Q: What does BEEF-vdW give for indium monotelluride (space group #225)?
A: The zone-centre transverse optical phonon frequency is 68.9 1/cm.

Task: estimate the vdW-DF3-opt2 result for C15 LaPt2 (space group Fd-3m).
Answer: magnetic moment 0.0 μ_B/atom

Measurements on Na2In2SiS6 (Cc) find a band gap of 3.27 eV (monoclinic).
Task: estimate the G0W0 from r²SCAN result for Na2In2SiS6 (space group #9) (at the r2SCAN geometry).
Answer: calculated Eg (direct) 4.17 eV

Experimentally, FeB (Pnma) has a bulk modulus of 248 GPa (powder, X-ray diffraction in a diamond anvil cell to 24 GPa).
Q: What does vdW-DF3-opt2 give for β-iron monoboride?
A: The K0 is 300 GPa.